DFT results

We ran LDA on Pd2AuCu3 (space group P4/mmm) and found that its average volume per atom is 13.0 Å^3/atom.

When ScRh2CuB (scandium rhodium copper boride) (space group P4/mmm, #123) is calculated with LDA, the average volume per atom is 12.9 Å^3/atom.

In experiments on CoFe (Pm-3m), the volume is 11.66 Å³/atom (diffraction). We ran HSE06 on the Co-Fe compound CoFe (space group R-3m, #166) and found that its average volume per atom is 11.8 Å^3/atom.

When ZrNiSi2 (zirconium nickel silicide) (space group P4/nmm, #129) is calculated with PET-OMAD-S (machine-learned potential), the average volume per atom is 14.9 Å^3/atom.

When AgPbBr3 (silver lead bromide) (space group Pm, #6) (-1.2% (001) biaxial strain) is calculated with r2SCAN (remark: doubtful: two programs disagree under PBEsol), the average volume per atom is 36.6 Å^3/atom.

We ran PBEsol on the Ta-W-Mo compound TaWMo4 (space group Cmmm, #65) (-2% (010) biaxial strain) and found that its average volume per atom is 15.3 Å^3/atom.

We ran CAM-B3LYP on In2ScAlAs4 (indium scandium aluminum arsenide) (space group R3m, #160) and found that its average volume per atom is 27.0 Å^3/atom.

Experimentally, Ga (Cmcm) has a volume of 18.63 Å³/atom (220 K, diffraction). When gallium (space group R-3m, #166) is calculated with PET-OMat-S (machine-learned potential), the average volume per atom is 22.9 Å^3/atom.

When Na3HgF6 (space group R3) (at 12 GPa) is calculated with HSE06, the average volume per atom is 12.0 Å^3/atom.

In the lab, CaMg2Sb2 (P-3m1) shows a volume of 28.51 Å³/atom (diffraction). When CaMg2Sb2 (calcium magnesium antimonide) (space group P-3m1, #164) is calculated with PET-OMat-S (machine-learned potential), the average volume per atom is 28.9 Å^3/atom.

We ran HSE06+D3(BJ) on Al2S2Te (space group C2/m, #12) and found that its average volume per atom is 21.9 Å^3/atom.

When germanium carbide (space group R-3m, #166) is calculated with SCAN+rVV10, the average volume per atom is 12.2 Å^3/atom.

We ran HSE06 on LaY2NC2 (space group P-3m1, #164) (-1% (0001) biaxial strain) and found that its average volume per atom is 16.8 Å^3/atom.

We ran LDA on PtNiTe4 (platinum nickel telluride) (space group C2/m, #12) and found that its average volume per atom is 22.7 Å^3/atom.

When CdAt2 (space group P42/nmc) is calculated with LDA, the average volume per atom is 41.5 Å^3/atom.

When Cu4TiTe2S2 (space group Fmm2, #42) is calculated with AM05, the average volume per atom is 20.0 Å^3/atom.

We ran MACE-MPA-0 (machine-learned potential) on Ga3AlN3As (space group Cm, #8) and found that its average volume per atom is 13.7 Å^3/atom.

We ran PBEsol on Sc4Zn3Si (space group R-3m) and found that its average volume per atom is 17.6 Å^3/atom.

We ran PET-OMat-S (machine-learned potential) on D019 yttrium trialuminide and found that its average volume per atom is 19.7 Å^3/atom.

We ran mBEEF on Ag2ZnSiS4 (space group Pmn2_1, #31) and found that its average volume per atom is 21.2 Å^3/atom.

When PdPtTe10 (space group P-1) is calculated with HSE06 (remark: doubtful: the cells may differ in a second way, such as a distortion that only some of them made, so their differences needn't come from the stated change), the average volume per atom is 29.5 Å^3/atom.

When Ir2Mg3 (space group P-3m1) is calculated with vdW-DF-C09, the average volume per atom is 18.1 Å^3/atom.

We ran HSE06 on the Ti-W-Ru compound Ti3WRu4 (space group Pmmm, #47) and found that its average volume per atom is 14.3 Å^3/atom.

When the Nb-Rh-Cu compound NbRhCu4 (space group F-43m, #216) (under 9 GPa) is calculated with PBEsol, the average volume per atom is 12.0 Å^3/atom.